DFT (PBE) gives BeAlSiO4(OH) [P21/c] an incompressibility of 143 GPa. In experiments on it, the bulk modulus is 159 GPa (euclase, single crystal, isothermal, pressure derivative assumed 4, static compression).
HSE06 hybrid DFT predicts that K₂SiO₃ [P2₁/c, monoclinic] (remark: it relaxed far from the starting structure) has a unit-cell parameter a of 6.270 Å, a unit-cell parameter b of 13.203 Å, a lattice constant c of 15.790 Å and an interaxial angle β of 108.09 °.
vdW-DF-cx predicts that δ-MoN [P63mc] has a local spin moment on Mo of 0.00 Bohr magnetons.
vdW-DF-cx predicts that InSb has an incompressibility of 42 GPa. Experiment gives InSb (F-43m) a bulk modulus of 46.9 GPa (298 K, from single-crystal elastic constants).
r2SCAN+D3 gives LiMgVO₄ [Cmcm, orthorhombic] a static ε_r of 8.7. In experiments on it, the static permittivity is 9.1 (microwave dielectric measurement).
an optimally tuned hybrid with spin-orbit coupling predicts that orthorhombic I (cell and ions relaxed in r2SCAN+rVV10) has a calculated E_g^dir of 2.15 eV. Measurements on I (Cmce) find a band gap of 1.3 eV.
G0W0 from PBE predicts that InPS₄ [I4̄, tetragonal] (r2SCAN-optimized structure) has a calculated E_g of 3.69 eV. Measurements on it find a band gap of 3.44 eV.
revPBE predicts that alpha-Ti₃AlC₂ has a formation energy from the elements of -0.76 eV per atom.
r2SCANh gives Heusler LiPd₂Ge [Fm3̄m, cubic] a formation energy from the elements of -0.63 eV per atom.
revPBE+D3 gives V₂CAs [P6₃/mmc, hexagonal] a magnetization M of 0.00 μB per atom.
BEEF-vdW gives alpha-quartz-type GaAsO₄ [P3₁21, trigonal] an elastic constant C33 of 89.6 GPa, an elastic constant C44 of 30.7 GPa and an elastic constant C66 of 19.2 GPa. Experimentally, it has a C33 of 103.5 GPa (single crystal, Brillouin spectroscopy), a C44 of 30.7 GPa (single crystal, Brillouin spectroscopy) and a C66 of 19.1 GPa (by Brillouin spectroscopy, on a single crystal).
HSE06 hybrid DFT predicts that D022 NbAl₃ has a formation energy from the elements of -0.52 eV per atom.
DFT (PBE) predicts that LaCuOTe [P4/nmm] has a calculated E_g of 1.20 eV. Experimentally, it has a band gap of 2.31 eV (293 K, optical absorption edge).
OFR2 predicts that Zr3Al [Pm-3m] has an incompressibility of 104 GPa.
DD-RSH-CAM with spin-orbit coupling gives wurtz-stannite Li₂CdGeS₄ (r2SCAN-optimized structure) a calculated E_g^dir of 4.31 eV. When it is measured, the band gap is 3.05 eV (powder, diffuse reflectance).
BLYP gives cubic Laves phase GdPt₂ a unit-cell parameter a of 7.868 Å. Measurements on GdPt2 (Fd-3m) find a = 7.577 Å (C15 Cu2Mg type).